LiCaAl3N4 (I41/a): theory against experiment

Volume: calculated: r²SCAN 11.06 Å³/atom; HSE06 11.04 Å³/atom; r2SCAN+rVV10 10.99 Å³/atom | measured: 11.13 Å³/atom (293 K, diffraction)